Computed values

hexagonal perovskite Ba₅Ta₄O₁₅, Re dopant on a Ta site (3-fold site), 1 out of 4 / PBE0 (remark: doubtful: the run may have ended in a false, metastable or unconverged electronic or spin state) / calculated max. energy gap near E_F 2.145 eV / calculated highest occupied to lowest unoccupied eigenvalue gap 0.000 eV [expt.: undoped Ba5Ta4O15 (P-3m1): band gap 4.5 eV (powder, diffuse reflectance)]
MgTe (F-43m), Au substituting for Mg, 1 in 27 / PBEsol / calculated max. energy gap near E_F 1.861 eV / calculated highest occupied to lowest unoccupied eigenvalue gap 0.000 eV [expt.: undoped MgTe (F-43m): band gap 3.6 eV]
Cs1 F6 K1 Se1 (P312, trigonal), neutral native Se interstitial, periodic cell with 27 atoms / HSE06 / calculated max. energy gap near E_F 3.064 eV / calculated highest occupied to lowest unoccupied eigenvalue gap 1.841 eV / cell spin magnetic moment 2 Bohr magnetons / maximum site-projected spin moment 1.126 Bohr magnetons
Al4 C1 O4 (Cmc2₁, orthorhombic), Ge dopant on an O site (site 2 of 3), 1 out of 16 / HSE06 / calculated max. energy gap near E_F 1.213 eV / calculated highest occupied to lowest unoccupied eigenvalue gap 0.707 eV
Pt1 S4 Se4 Sn3 (P1, triclinic), neutral Se antisite on the Sn site (site 2 of 3), periodic cell with 24 atoms / HSE06+D3(BJ) / calculated max. energy gap near E_F 1.378 eV / calculated highest occupied to lowest unoccupied eigenvalue gap 1.378 eV
BeCd3Se4 (P-43m) / r2SCAN+rVV10 / calculated max. energy gap near E_F 1.630 eV / calculated highest occupied to lowest unoccupied eigenvalue gap 1.630 eV
ilmenite-type CaSnO₃, Pd dopant on a Ca site, 1 out of 6 / HISS / calculated max. energy gap near E_F 4.317 eV / calculated highest occupied to lowest unoccupied eigenvalue gap 4.317 eV / cell spin magnetic moment 2 Bohr magnetons / maximum site-projected spin moment 1.507 Bohr magnetons [expt.: undoped CaSnO3 (R-3): band gap 4.4 eV (powder, optical absorption)]
Cu1 O3 S1 (C2/m, monoclinic) / HSE06+D3(BJ) (remark: doubtful) / calculated max. energy gap near E_F 2.744 eV
Al1 At1 Se1 (C2/m, monoclinic) / rVV10 / calculated max. energy gap near E_F 1.009 eV / calculated highest occupied to lowest unoccupied eigenvalue gap 1.009 eV
tetragonal Mg₂TiO₄, Sb dopant on a Mg site (4-fold site), 1 out of 8 / mTASK / calculated max. energy gap near E_F 1.753 eV / calculated highest occupied to lowest unoccupied eigenvalue gap 0.841 eV
Fr2PtTe2 (Immm), neutral Fr interstitial, 35-atom cell / PBEsol / calculated max. energy gap near E_F 0.862 eV / calculated highest occupied to lowest unoccupied eigenvalue gap 0.000 eV
Cd7 Se3 Te4 (R3m, rhombohedral) / MS1 / calculated max. energy gap near E_F 0.493 eV / calculated highest occupied to lowest unoccupied eigenvalue gap 0.493 eV
Cu4 Na1 O12 Te2 Tl3 (C2/m, monoclinic) / HSE06 (remark: not the ground state) / calculated max. energy gap near E_F 2.821 eV / calculated highest occupied to lowest unoccupied eigenvalue gap 2.821 eV / maximum site-projected spin moment 0.740 Bohr magnetons
β-TaNO, Li dopant on a Ta site, 1 out of 8 / HSE06 / calculated max. energy gap near E_F 2.788 eV / calculated highest occupied to lowest unoccupied eigenvalue gap 2.788 eV [expt.: undoped TaNO (P21/c): band gap 2.5 eV (approximate value)]
O7 Sn2 Sr3 (Cmcm, orthorhombic), In dopant on a Sr site (5-fold site), 1 out of 6 / PBEsol / calculated max. energy gap near E_F 1.492 eV / calculated highest occupied to lowest unoccupied eigenvalue gap 0.000 eV
HgO (P3221), Cu substituting for Hg, 1 in 12 / DD-r2SCANH / calculated max. energy gap near E_F 2.803 eV / calculated highest occupied to lowest unoccupied eigenvalue gap 2.803 eV / cell spin magnetic moment 1 Bohr magnetons / maximum site-projected spin moment 0.749 Bohr magnetons [expt.: undoped HgO (Pnma): band gap 2.19 eV (powder, photoconductivity)]